Computed values

TiMnCoGa in F-43m, #216, -2.4% isotropic strain within the (001) plane; PBEsol; volume: 11.8 Å³ per atom
RuPtCu2Al2 in Fmm2; HSE06; volume: 14.1 Å³ per atom
W2SSe2Te in P3m1, #156; HSE06+D3; volume: 20.7 Å³ per atom
AgCrP2S6 in P2/c, #13, uniaxial strain ∥ [001]: +1.2%; rev-vdW-DF2 (remark: not the ground state); volume: 20.3 Å³ per atom [experimental value: unstrained AgCrP2S6 (P2/c): volume = 20.25 Å³/atom (293 K, diffraction)]
BaAlBr6 in Fm-3m, #225, at a pressure of 1.5 GPa; PET-OMat-S (machine-learned potential); volume: 43.5 Å³ per atom
ScCu4Sn in F-43m; r2SCAN; volume: 14.6 Å³ per atom
In2O6BrCl in R3m, #160; HSE06; volume: 19.5 Å³ per atom
CaZnO2 in Pmmn, #59, -2.4% isotropic strain within the (001) plane; PET-OMAD-S (machine-learned potential); volume: 11.2 Å³ per atom
Fe2PtAu3Ir2 in Pmmm, #47; PBEsol; volume: 14.8 Å³ per atom
Cs2GeClBr3 in Immm, -2% biaxial strain in the (001) plane; PET-OMAD-S (machine-learned potential); volume: 34.9 Å³ per atom
Al3N2As in I-4m2, #119; LDA; volume: 13.4 Å³ per atom
Pb5SnS5Se in Pm, +2% uniaxial strain along [100]; PBEsol; volume: 25.9 Å³ per atom